Simulation summary

AlGaIn₃P₅ (space group Cm) by SevenNet-l3i5 (machine-learned potential) => Hill shear modulus 37.31 GPa, Young's modulus (Voigt–Reuss–Hill average) 92.95 GPa
N₃NbTa₂ (space group P6̄2c) by PET-OMat-S (machine-learned potential) => Hill shear modulus 175.1 GPa, Young's modulus (Voigt–Reuss–Hill average) 440.3 GPa, stiffness matrix element C11 507.1 GPa, stiffness matrix element C12 217.0 GPa, stiffness matrix element C13 163.9 GPa, stiffness matrix element C33 622.9 GPa
SiGe (space group I-4m2) by DFT (PBE) => Hill shear modulus 54.63 GPa, Young's modulus (Voigt–Reuss–Hill average) 131.8 GPa, stiffness matrix element C11 155.7 GPa, stiffness matrix element C12 22.41 GPa, stiffness matrix element C13 47.16 GPa
Pb₆S₅Se (space group P2/m) by SevenNet-0 (machine-learned potential) => Hill shear modulus 22.21 GPa, Young's modulus (Voigt–Reuss–Hill average) 57.77 GPa, Poisson's ratio (Voigt–Reuss–Hill average) 0.301, aggregate compressional wave velocity VP 3.238 km/s, S-wave velocity of the polycrystalline material 1.729 km/s, Debye temperature ΘD from the average sound velocity 190.2 K
Co₂FePd (space group P4mm) by EAM (force field) => Hill shear modulus 51.24 GPa, Young's modulus (Voigt–Reuss–Hill average) 139.9 GPa, stiffness matrix element C11 249.6 GPa, stiffness matrix element C12 114.5 GPa, stiffness matrix element C13 163.0 GPa, stiffness matrix element C33 179.9 GPa
InNa₃O₂ (space group Pmmm) by MACE-MPA-0 (machine-learned potential) => Hill shear modulus 24.15 GPa, Young's modulus (Voigt–Reuss–Hill average) 58.98 GPa, max. Γ phonon freq. (computed cell) 395.1 cm⁻¹, Poisson's ratio (Voigt–Reuss–Hill average) 0.221, aggregate compressional wave velocity VP 4.486 km/s, S-wave velocity of the polycrystalline material 2.683 km/s
c-Si by DFT (PBEsol) => Hill shear modulus 61.61 GPa, Young's modulus (Voigt–Reuss–Hill average) 151.6 GPa, stiffness matrix element C11 156.4 GPa, stiffness matrix element C12 62.37 GPa, stiffness matrix element C44 73.83 GPa; vs expt.: shear modulus 66.5 GPa, Young's modulus 160 GPa (300 K, nominal value), C11 165.7 GPa (single crystal, 298 K, adiabatic), C12 63.9 GPa (diamond cubic, single crystal, 300 K, picosecond acoustics phonon imaging), C44 79.6 GPa (diamond, single crystal, pure)
B₄CoFePt₂ (space group Pm) by SevenNet-l3i5 (machine-learned potential) (remark: doubtful: it relaxed to a cell whose proportions differ from the given one's by over 8%) => Hill shear modulus 64.53 GPa, Young's modulus (Voigt–Reuss–Hill average) 178.6 GPa
PbSi11 (space group P3m1) by DFT (PBEsol) => Hill shear modulus 41.63 GPa, Young's modulus (Voigt–Reuss–Hill average) 107.0 GPa, stiffness matrix element C11 142.4 GPa, stiffness matrix element C12 54.10 GPa, stiffness matrix element C13 49.67 GPa, stiffness matrix element C33 157.8 GPa
Si₅Sn (space group P31m) by GFN1-xTB (tight binding) => Hill shear modulus 37.50 GPa, Young's modulus (Voigt–Reuss–Hill average) 97.37 GPa, stiffness matrix element C11 134.7 GPa, stiffness matrix element C12 56.26 GPa, stiffness matrix element C13 44.67 GPa, stiffness matrix element C33 164.4 GPa
C₄Nb₅TiW₂ (space group Pm) by PET-MAD-S 1.6 (machine-learned potential) => Hill shear modulus 108.6 GPa, Young's modulus (Voigt–Reuss–Hill average) 281.0 GPa
B2 LiPd by MACE-MPA-0 (machine-learned potential) => Hill shear modulus 31.13 GPa, Young's modulus (Voigt–Reuss–Hill average) 79.90 GPa, stiffness matrix element C11 84.39 GPa, stiffness matrix element C12 50.02 GPa, stiffness matrix element C44 46.31 GPa, Poisson's ratio (Voigt–Reuss–Hill average) 0.283
NbP (space group I4₁md) by r2SCAN meta-GGA => Hill shear modulus 114.0 GPa, Young's modulus (Voigt–Reuss–Hill average) 286.2 GPa, stiffness matrix element C11 343.3 GPa, stiffness matrix element C12 152.4 GPa, stiffness matrix element C13 125.8 GPa, stiffness matrix element C33 277.8 GPa; vs expt.: C11 350 GPa (tetragonal non-centrosymmetric, single crystal, 77 K, ultrasound pulse-echo), C33 270 GPa (tetragonal non-centrosymmetric, single crystal, 77 K, ultrasound pulse-echo)
As₂BGa (space group P4̄m2) by DFT (PBE) => Hill shear modulus 64.32 GPa, Young's modulus (Voigt–Reuss–Hill average) 154.8 GPa, stiffness matrix element C11 177.9 GPa, stiffness matrix element C12 24.44 GPa, stiffness matrix element C13 52.60 GPa
O₆SnSr₂Zr (space group P4/m) by MACE-MPA-0+D3(BJ) (machine-learned potential) => Hill shear modulus 86.43 GPa, Young's modulus (Voigt–Reuss–Hill average) 216.7 GPa, stiffness matrix element C11 233.6 GPa, stiffness matrix element C12 93.72 GPa, stiffness matrix element C13 90.89 GPa, stiffness matrix element C33 310.9 GPa
AlCuNi (space group P3m1) by EAM (force field) (remark: doubtful: it relaxed to a cell whose proportions differ from the given one's by over 8%) => Hill shear modulus 24.65 GPa, Young's modulus (Voigt–Reuss–Hill average) 65.87 GPa, stiffness matrix element C11 109.5 GPa, stiffness matrix element C12 48.81 GPa, stiffness matrix element C13 38.94 GPa, stiffness matrix element C33 131.0 GPa
NaLiH2 (space group P4/mmm) by PET-OMAD-S+D3(BJ) (machine-learned potential) => Hill shear modulus 28.34 GPa, Young's modulus (Voigt–Reuss–Hill average) 64.58 GPa, stiffness matrix element C11 65.01 GPa, stiffness matrix element C12 16.16 GPa, stiffness matrix element C13 7.97 GPa, stiffness matrix element C33 74.51 GPa
In4Al2P3Sb3 (space group Cm) by PET-OMat-S (machine-learned potential) => Hill shear modulus 26.23 GPa, Young's modulus (Voigt–Reuss–Hill average) 67.00 GPa
Hf4ZrCN4 (space group R3m) by SevenNet-l3i5 (machine-learned potential) => Hill shear modulus 129.9 GPa, Young's modulus (Voigt–Reuss–Hill average) 333.9 GPa, stiffness matrix element C11 430.4 GPa, stiffness matrix element C12 174.1 GPa, stiffness matrix element C13 183.2 GPa, stiffness matrix element C33 393.8 GPa
MgZn5S5Te (space group P3m1) by MACE-MPA-0 (machine-learned potential) => Hill shear modulus 19.64 GPa, Young's modulus (Voigt–Reuss–Hill average) 52.82 GPa, stiffness matrix element C11 84.94 GPa, stiffness matrix element C12 41.07 GPa, stiffness matrix element C13 36.12 GPa, stiffness matrix element C33 117.9 GPa
F₆VZr (space group Fm3̄m) by DFT (PBE) => Hill shear modulus 33.80 GPa, Young's modulus (Voigt–Reuss–Hill average) 88.73 GPa, stiffness matrix element C11 209.8 GPa, stiffness matrix element C12 13.37 GPa, stiffness matrix element C44 13.31 GPa, maximum local spin moment 2.591 μ_B
MgO₂Pb (space group P4mm) by rev-vdW-DF2 => Hill shear modulus 15.11 GPa, Young's modulus (Voigt–Reuss–Hill average) 39.26 GPa, stiffness matrix element C11 113.6 GPa, stiffness matrix element C12 86.68 GPa, stiffness matrix element C13 13.68 GPa
zinc-blende GaSb (space group F-43m) by DFT (PBEsol) => Hill shear modulus 30.76 GPa, Young's modulus (Voigt–Reuss–Hill average) 76.91 GPa, stiffness matrix element C11 80.44 GPa, stiffness matrix element C12 36.71 GPa, stiffness matrix element C44 38.67 GPa, Poisson's ratio (Voigt–Reuss–Hill average) 0.250; vs expt.: shear modulus 34.2 GPa (isotropic average of measured elastic constants), Young's modulus 76 GPa (cubic, 298 K), C11 88.5 GPa (single crystal, 298 K, adiabatic), C12 40.4 GPa (cubic, 298 K), C44 43.3 GPa (cubic, 298 K), Poisson's ratio 0.31 (zincblende)
Cl₆Tl₂W (space group Fm3̄m) by PET-OMAD-S (machine-learned potential) => Hill shear modulus 7.82 GPa, Young's modulus (Voigt–Reuss–Hill average) 20.73 GPa, stiffness matrix element C11 26.87 GPa, stiffness matrix element C12 16.33 GPa, stiffness matrix element C44 10.18 GPa, Poisson's ratio (Voigt–Reuss–Hill average) 0.326